{"formula": "Al1 Os2 Zr1", "sg": "Fm3̄m", "xc": "DFT (PBE)", "total magnetic moment per atom [μ_B/atom]": 0.00}
{"formula": "Cs3 Sb4 Sn1 Ta1", "sg": "P2₁", "xc": "r2SCAN meta-GGA", "mean atomic volume [Å³/atom]": 45.8}
{"formula": "indium(I) chloride (InCl)", "sg": "Fm3̄m", "xc": "r2SCAN meta-GGA", "mean atomic volume [Å³/atom]": 32.6, "observed": "InCl (P213): volume 29.56 Å³/atom (diffraction)"}
{"formula": "tetragonal hafnium oxide", "xc": "DFT (PBEsol)", "formation enthalpy [eV/atom]": -3.52, "observed": "HfO2 (phase not stated): formation enthalpy -1145 kJ/mol (298 K)"}
{"formula": "Cr2 Mo2 N7 Si2", "sg": "P3̄m1", "xc": "r2SCAN meta-GGA", "formation enthalpy [eV/atom]": -0.91}
{"formula": "cobalt metagermanate (CoGeO₃)", "sg": "R3̄", "xc": "r2SCAN+U", "mean atomic volume [Å³/atom]": 9.9, "observed": "CoGeO3 (C2/c): volume 11.11 Å³/atom (diffraction)"}
{"formula": "Mg2 Pm1 Zn4", "sg": "I4/mmm", "xc": "r2SCAN meta-GGA", "density [g/cm³]": 5.80, "energy above the lowest-energy combination of other phases [meV atom⁻¹]": 39, "density of states at the Fermi energy [per eV per atom]": 0.35}
{"formula": "Ag1 Au3 Lu1 Y3", "sg": "R3̄m", "case": "nonmagnetic calculation", "xc": "r2SCAN meta-GGA", "G [GPa]": 34, "Young's modulus [GPa]": 90}